DFT results

- chromous sulfide (P6$_{3}$/mmc): r²SCAN max. atomic moment 3.34 Bohr magnetons, magnetic polarization J 0.00 T, magnitude of the spin polarization at the Fermi level 0.0 %, energy change from FM to the most stable non-FM ordering -85 meV per magnetic atom [observed: CrS (C2/c): ordered moment 3.4 μB (for Cr, 77 K)]
- c-boron monophosphide: AFQMC on cohesion (with the RPA's size correction) atomisation energy per atom calculated with AFQMC 5.26 eV atom⁻¹, correlation share of E$_{coh}$ 35 % [observed: cohesive energy 5.04 eV per atom (heats of formation)]
- Sc$_{2}$CoCuSn$_{2}$ (P3m1): r²SCAN heat of formation -0.50 eV atom⁻¹
- sodium metaperiodate (P2$_{1}$/c): r²SCAN V/N 12.7 A^3/atom [observed: NaIO4 (I41/a): volume 14.18 Å³/atom (diffraction)]
- hcp TcH: r²SCAN V/N 8.0 A^3/atom
- Y$_{2}$CuBr (R$\bar{3}$m): r²SCAN heat of formation -0.75 eV atom⁻¹
- LiSrNiF6 (Pmmm): r2SCAN+U V/N 12.6 A^3/atom
- Rb$_{2}$K$_{4}$SbP (R$\bar{3}$m): a fit to the RPA's screening (on r2SCAN's bands) inverse range of the dielectric screening 1.09 Å⁻¹